First-principles data

ZrCoSn in P-62m was studied in r2SCAN+DMFT at 600 K with a fixed double counting, where its visible light transmittance of a 10 nm metal film (DMFT) equals 18 %, its computed paramagnetic-state gap in the dynamical mean-field theory calculation of optical properties equals 0.0 eV, its DMFT optical spectral weight below 0.5 eV relative to band theory equals 84 %, its DMFT absorption coefficient at 5000 nm equals 13.5 per μm, its reflectance at a wavelength of 5000 nm from dynamical mean-field theory equals 66 % and its DMFT solar absorptance of a flat surface equals 44.8 %.
Mo6FeNi3N2 in P21 was studied in r2SCAN meta-GGA, where its ΔEf equals -0.23 eV/atom.
Within r2SCAN+U, ZnCoSi2O6 in C2/c is found to have a mass density of 4.16 g/cm^3 and an energy above the lowest-energy combination of other phases of 12 meV/atom.
Within r2SCAN meta-GGA, CsNaGa2H8 in R-3 is found to have a mass density of 2.52 g/cm^3, an energy above the lowest-energy combination of other phases of 5 meV/atom and an atomisation energy per atom of 2.39 eV/atom.
a RbScTe2(10-14) slab in R-3m was studied in r2SCAN meta-GGA, where its IP equals 4.42 eV.
Within r2SCAN with spin-orbit coupling, Zn3TeSe2 in Imm2 is found to have a r2SCAN+SOC band gap of 1.37 eV.
a Ti3PdAl4(103) slab in P4/mmm was studied in r2SCAN meta-GGA, where its γ_surf equals 1.84 J/m².
Within Boltzmann equation in PET-OMat, on a structure that the potential relaxed and DFT didn't, RbGdS2 in R-3m (temperature: 300) is found to have an average κL at 300 K (MLIP, BTE) of 3.12 W/(m·K), a κL along the highest-κL direction (BTE, MLIP, 300 K) of 3.69 W/(m·K), a lowest principal lattice thermal conductivity (LTC) at 300 K from a phonon BTE calculation with a machine learning potential (MLP) of 1.96 W/(m·K), a ratio of maximum to minimum directional lattice thermal conductivity at 300 K from the Boltzmann transport equation with a machine learning interatomic potential of 1.89, a direction-averaged LTC in the isotopically pure limit at 300 K (MLP-based phonon BTE) of 3.15 W/(m·K) and an average phonon linewidth-to-frequency ratio at 300 K from the Boltzmann transport equation with a machine-learned interatomic potential of 2.28 %.
Within DFT (PBEsol), Pt3Bi2S2 in I213 is found to have a rigidity modulus of 11 GPa and an E of 32 GPa.
Within r2SCAN meta-GGA, ordered Ga0.2Al0.8Sb in Imm2 is found to have a λ (r2SCAN, 0.1 holes/atom) of 0.36, a logarithmic average phonon frequency ω_log at 0.1 holes per atom in r2SCAN of 14.4 meV, a Tc (anisotropic, r2SCAN, 0.1 holes/atom) of 0.2 K and a r2SCAN Tc for p-type doping of 0.1 holes per atom of 0.2 K.
Within r2SCAN meta-GGA, Ho4BBr5 in C2/m is found to have a plasma energy ħω_p (r2SCAN) of 2.17 eV, an electrical resistivity of a square nanowire 8 nm wide at 300 K (r2SCAN) of 52.0 uOhm cm, a Ziman resistivity ρe-ph at T = 77 K of 19.91 uOhm cm, a r2SCAN Drude scattering time τ at 300 K of 10.6 fs, a r2SCAN phonon-limited TCR at 300 K of 0.359 % per K and a r2SCAN electrical resistivity anisotropy ratio (max/min) of 14.38.
Within r2SCAN meta-GGA, Mg7Ga4 in P-6m2 is found to have a ΔEf of -0.14 eV/atom.
Within r2SCAN meta-GGA, Sr4AuZn3 in Pmm2 is found to have a rigidity modulus of 11 GPa and an E of 28 GPa.
Within r2SCAN meta-GGA, GeNb2O6 in C2/c is found to have a volume of 12.7 Å3/atom.
Within the Bethe-Salpeter equation for an X-ray absorption spectrum (on r2SCAN's bands), rhombohedral LaAlO3 is found to have a X-ray absorption cross section at the first maximum of the oxygen K edge from the Bethe–Salpeter equation of 1.02 Mb.
Within HSE06 hybrid DFT, Bi2O3 in P-421c is found to have a computed energy gap of 2.86 eV. When it is measured, the band gap is 2.58 eV (β, tetragonal).
BaMn2As2 in P-3m1 was studied in r2SCAN meta-GGA, where its mean free path above which phonons carry half of the heat at 300 K (Boltzmann transport, r²SCAN) equals 46.4 nm and its four-phonon (4ph) share of scattering among the phonons responsible for heat transport at 300 K from the Peierls–Boltzmann equation in r2SCAN equals 5.6 %.
BaLaPd2As2 in P-3m1 was studied in r2SCAN with the coupling to phonons, where its electronic heat capacity coefficient calculated with r2SCAN, after any correction for spin-orbit interaction equals 4.58 mJ/(mol K²).
Within r2SCAN+U, RaCo2(PO4)2 in P-3 is found to have a net magnetic moment μ of 0.00 Bohr magnetons per atom.
Within r2SCAN meta-GGA, the (001) surface of Rb2TaF7 in Pmmn is found to have a γ_surf of 0.16 J/m².
thortveitite-type In2Ge2O7 in C2/m was studied in HSE06 hybrid DFT, where its computed direct gap Eg^dir equals 3.94 eV. As measured, it has a band gap of 4.43 eV.
LaIrGa6 in P4/mmm was studied in r2SCAN meta-GGA, where its mass density equals 8.25 g/cm^3, its energy above the lowest-energy combination of other phases equals 3 meV/atom, its atomisation energy per atom equals 4.08 eV/atom and its density of states at the Fermi level equals 0.34 per eV per atom.
Within PBEsol, from the optical spectrum, AlB2 in P6/mmm (wavelength: 250, thickness: 10) is found to have an intraband plasma frequency of 9.06 eV.
Within HSE06 hybrid DFT, ZnSb4O9 in P2/c is found to have a computed energy gap of 3.52 eV.
Within r2SCAN+U, LuWO4 in P2/c (remark: without scattering by spins) is found to have an a-axis lattice thermal conductivity κ_lat at 300 K (r2SCAN+U, phonon BTE) of 7.44 W/(m·K), a κ_lat,b (300 K, BTE, r²SCAN+U) of 4.53 W/(m·K), a lattice thermal conductivity along the c axis at 300 K (BTE, r2SCAN+U) of 7.74 W/(m·K), a phonon thermal conductivity κph in the direction where it is highest, from the Boltzmann equation with r2SCAN+U at 300 K of 8.15 W/(m·K) and an orientation-averaged κph at 300 K with all elements monoisotopic (Boltzmann transport, r2SCAN with a Hubbard U correction) of 6.61 W/(m·K).
Within r2SCAN meta-GGA, a Sc5HfN5(201) slab in C2/m is found to have a γ_surf of 1.76 J/m².
Within HSE06+D3, Ge5Te6 in R-3m is found to have a four-phonon scattering rate normalized to the total rate for heat-carrying phonons at 300 K (BTE at the HSE06 level) of 9.2 % and a phonon MFP at 50% of cumulative κL at 300 K from the HSE06 Boltzmann transport equation of 14.7 nm.
NdPtGa3 in I-4m2 was studied in r2SCAN meta-GGA, where its mass density equals 9.64 g/cm^3, its energy above the lowest-energy combination of other phases equals 79 meV/atom and its density of states at the Fermi level equals 0.38 per eV per atom.
La2CuIn8 in P4/mmm was studied in r2SCAN meta-GGA, where its volume equals 25.4 Å3/atom.
ZrSiTe in P4/nmm was studied in r2SCAN+rVV10, where its bulk elastic modulus equals 52 GPa. Experiment gives it a bulk modulus of 40.9 GPa (single crystal, high-pressure single-crystal X-ray diffraction).
La2GeS in I41/amd (temperature: 300) was studied in Boltzmann equation in PET-MAD, on a structure that the potential relaxed and DFT didn't, where its average phonon linewidth-to-frequency ratio at 300 K from the Boltzmann transport equation with a machine-learned interatomic potential equals 1.56 %, its κC/(κP + κC) at 300 K (phonon BTE, ML potential) equals 2.98 %, its four-phonon scattering fraction for heat-carrying phonons at 300 K (BTE, MLIP) equals 7.1 % and its MFP below which phonons contribute 50% of κ_lat at 300 K (ML potential, BTE) equals 28.1 nm.
Within HSE06, on the structure from r2SCAN, defect zinc-blende Si3P4 is found to have a high-frequency dielectric constant (HSE06) of 10.73.